Simulation summary

crystal & space group & case & theory & result & lab value \\
\hline
rhombohedral CrGeTe$_3$ (chromium germanium telluride) & R$\bar{3}$ & at 300 K & r²SCAN+rVV10 & lattice thermal conductivity (κ$_l$) along [100] 12 W/m·K; lattice thermal conductivity along the b axis 12 W/m·K; lattice thermal conductivity κ$_l$ in the c direction 1.5 W/m·K & thermal conductivity = 5.34 W/(m K) (single crystal, in the basal plane, 300 K, in-plane total conductivity), thermal conductivity = 1.8 W/(m K) (polycrystal, 300 K, laser flash) \\
orthorhombic Sr$_2$ZnSbP & Cmc2$_1$ & - & r²SCAN & powder SHG coefficient 12.8 pm/V; largest nonlinear optical coefficient d with fundamental and second harmonic polarised in the same direction 19.6 pm/V; Miller's delta 0.028 pm/V & - \\